Computed values

[PET-MAD-S 1.6 (machine-learned potential)] HfSi4C5 in P3m1: formation energy from the elements = -0.22 eV per atom
[DFT-PBE] AlGa4As5 in R3m: formation energy from the elements = -0.38 eV per atom
[PBE+U] Sr2LaMn3O7 in Pmmm: formation energy from the elements = -2.65 eV per atom
[DFT-PBE] In2Sb2S3Te3 in Cm (remark: doubtful: it includes the strain energy of another functional's geometry): formation energy from the elements = -0.22 eV per atom
[PET-MAD-S 1.6 (machine-learned potential)] ordered PtGe0.375Si0.625 in Pm: formation energy from the elements = -0.61 eV per atom
[PBEsol+D3(BJ)] Al3PAs2 in Imm2: formation energy from the elements = -0.42 eV per atom
[optB88-vdW] InSb in P4/mmm, started as Cmmm: formation energy from the elements = 0.09 eV per atom [observed: InSb (F-43m): formation enthalpy = -30.5 kJ/mol (298.15 K)]
[DFT-PBE] MgGaTe2I in P2/m: formation energy from the elements = -0.47 eV per atom
[DFT-r2SCAN] Mo2Pt4NiSi5 in Pm: formation energy from the elements = -0.48 eV per atom
[DFT-r2SCAN] TaV3O8 in Amm2 (remark: doubtful: it includes the strain energy of another functional's geometry): formation energy from the elements = -2.69 eV per atom
[PBEsol+D3] ordered In0.75Ga0.25Se in P3m1 (remark: doubtful: it includes the strain energy of another functional's geometry): formation energy from the elements = -0.49 eV per atom
[DFT-PBE] HfZr3Nb2N6 in P3m1 (remark: doubtful: it includes the strain energy of another functional's geometry): formation energy from the elements = -1.58 eV per atom
[DFT-PBE] ordered Sn0.25Ge0.75C in C2/m: formation energy from the elements = 0.60 eV per atom
[r2SCAN+rVV10] KLaHf2O6 in Amm2 (remark: doubtful: it includes the strain energy of another functional's geometry): formation energy from the elements = -3.60 eV per atom
[revPBE] Cd4TeSeS2 in Cm: formation energy from the elements = -0.57 eV per atom
[r2SCAN+D4] InGaSSe in Pm (remark: doubtful: it includes the strain energy of another functional's geometry): formation energy from the elements = -0.70 eV per atom
[PET-OMAD-S (machine-learned potential)] AuAg in R-3m, atoms initially in the CuPt-type arrangement: formation energy from the elements = -0.04 eV per atom [observed: Ag0.5Au0.5 (alloy, Fm-3m): formation enthalpy = -0.95 kcal/mol (solid solution)]
[PBE+U] Li4Mn2O5 in Fddd: formation energy from the elements = -2.14 eV per atom
[SCAN] Li2RhScO4 in P-3m1 (remark: doubtful: the cell isn't fully relaxed): formation energy from the elements = -2.25 eV per atom
[DFT (LDA)] lautite (CuAsS): formation energy from the elements = -0.24 eV per atom [observed: formation enthalpy = -64.3 kJ/mol (at 298 K, by electromotive force measurements)]
[rev-vdW-DF2] PtPdS4 in P21/c: formation energy from the elements = -0.39 eV per atom
[AM05] BiScO3 in R3m (remark: doubtful: it includes the strain energy of another functional's geometry): formation energy from the elements = -2.34 eV per atom
[PET-OMat-S (machine-learned potential)] ZrAl3-type Pd3Tl: formation energy from the elements = -0.21 eV per atom
[DFT-PBEsol] Ni7Pd in Fm-3m: formation energy from the elements = 0.04 eV per atom